Calculated properties

MgCu2In2S5 [Cc]; CAM-B3LYP (remark: doubtful: it includes the strain energy of another functional's geometry); energy difference ΔE with respect to the Cm ordered configuration -1.665 meV atom⁻¹
Hg2Mg4SeTe5 [P3m1]; PET-OMAD-S+D3(BJ) (machine-learned potential); formation energy -0.57 eV per atom
NiAg8In5 [Amm2], (001) in-plane biaxial strain of -1.5%; GGA-PBEsol; DOS near E_F (about ±0.4 eV) 0.326 states/eV per atom; strain energy 3.671 meV atom⁻¹; average in-plane stress (tensile positive) -2.254 GPa
TiV3Mn8 [P-4m2]; PET-OMat-S (machine-learned potential); G_H 59.48 GPa; E_VRH 162.4 GPa; second-order elastic constant C11 288.0 GPa; second-order elastic constant C12 141.9 GPa; second-order elastic constant C13 170.2 GPa; second-order elastic constant C33 264.1 GPa
V2MoO6 [P-31m], at the lattice parameters of Nb2MoO6; MS-PBEl; magnetic moment 0.44 Bohr magnetons per atom
Rh2O3(II)-type Ga2O3; GGA-PBEsol; total-energy difference E − E_C2/m 58.33 meV atom⁻¹
TiMoAs2 [Pmc2_1], ε_[001] = +1%, uniaxial; SOGGA; cell volume per atom 16.1 Å3/atom
LiAuSe [Cmcm]; BEEF-vdW (remark: doubtful: it relaxed to a cell whose proportions differ from the given one's by over 8%; without LO-TO splitting); maximum zone-center phonon frequency (no LO-TO splitting) 397 cm-1
Ruddlesden-Popper Sr2SnO4 [I4/mmm], at 1.5 GPa; HSE06+BSE; index of refraction at 589 nm (excitons included) 2.035
Ca4N2Se [Cmcm]; LDA (remark: doubtful: it includes the strain energy of another functional's geometry); formation energy -1.57 eV per atom
SrAuGa6 [P4/mmm]; r²SCAN; calculated band gap 0.00 eV
Au4InSb3 [Cmmm]; BEEF-vdW; DOS near E_F (about ±0.2 eV) 0.506 states/eV per atom
MgZn2O3 [P3m1]; GGA-PBEsol (remark: doubtful); average ε_∞ 4.256; long-wavelength index of refraction (isotropic average) 2.063
Fe5Pt4Co [P4/mmm]; PET-OMat-S (machine-learned potential); wavenumber of the lowest-lying optical phonon at the Brillouin zone centre (negative if imaginary) 45.05 cm-1
ZrCoZn5 [P4/mmm], (001) in-plane biaxial strain of -2.4%; r²SCAN; strain perpendicular to the (001) plane 3.620 %
Pb2Cd5SeTe6 [R3m], on the lattice of Pb2Ge5SeTe6; GGA-PBEsol; ⟨d_NN⟩ 2.992 Å; ⟨d_NN⟩ (Cd site, 6-fold coordination) 2.977 Å
CS14 [R-3m], at 1.5 GPa; r2SCAN+D3(BJ)-ATM; cell volume per atom 23.4 Å3/atom [expt.: CS14 (R-3m) at ambient pressure: volume = 25.30 Å³/atom (diffraction)]
Ge3Si3C2 [Pmm2], -3.6% uniaxial strain along [001]; HSE; calculated E_g (direct) 0.461 eV
Ta2VS6 [P-31m]; r2SCAN+D3(BJ) (remark: doubtful); cell volume per atom 19.4 Å3/atom
NiAs-type ScTe, ε_[11-20] = -1.6%, uniaxial; r²SCAN; mass density 5.606 g/cm3; ⟨d_NN⟩ 2.944 Å; shortest Sc nearest-neighbour distance 2.944 Å; maximum distance from Sc to its first-shell neighbors 2.953 Å; ⟨ε_⊥⟩ 0.452 % [expt.: unstrained ScTe (hexagonal, P63/mmc): density = 5.65 g/cm³ (298 K)]
WNiCoCu [F-43m]; PBEsol+SOC; maximum absolute m_orb over all atomic sites 0.021 μB
Tl2FeFCl3 [Immm]; GGA-PBEsol (remark: not the ground state); magnetic moment 0.57 Bohr magnetons per atom
chalcopyrite CuAlSe2 [I-42d], (100) in-plane biaxial strain of +3%; HSE; cell volume per atom 22.4 Å3/atom [expt.: unstrained CuAlSe2 (I-42d): volume = 21.54 Å³/atom (diffraction)]
FePd2Ag [P4/mmm]; EAM (force field); cell volume per atom 14.5 Å3/atom
Zr6In2N [P4/mmm], +1% uniaxial strain along [110]; r²SCAN; cell parameter a 4.509 Å; c-axis length 8.946 Å; mass density 7.221 g/cm3; ⟨d_NN⟩ 2.663 Å; shortest Zr nearest-neighbour distance 2.255 Å; maximum distance from Zr to its first-shell neighbors 3.208 Å
ZrSnPtS6 [P-31c]; HSE; calculated E_g (direct) 2.298 eV
TiNb2TaSi4 [Pmm2]; PET-OMAD-S (machine-learned potential); K_0 163 GPa
Pb4MgS2Se3 [R-3m]; HSE; formation energy -0.73 eV per atom
Ba2HgMoO6 [Fm-3m]; GGA-PBEsol; cell volume per atom 14.9 Å3/atom
ordered Ba5N2Se0.5S1.5 [P1]; PET-OMAD-S (machine-learned potential); formation energy -1.14 eV per atom
La2Y2PtCu3 [Cm]; r2SCAN+SOC; DOS near E_F (about ±0.4 eV) 0.803 states/eV per atom
Y6In3O2 [I4/mmm], +2.4% biaxial strain in the (001) plane, other dimensions held; MACE-MPA-0 (machine-learned potential); strain energy 11.67 meV atom⁻¹; average in-plane stress (tensile positive) 3.064 GPa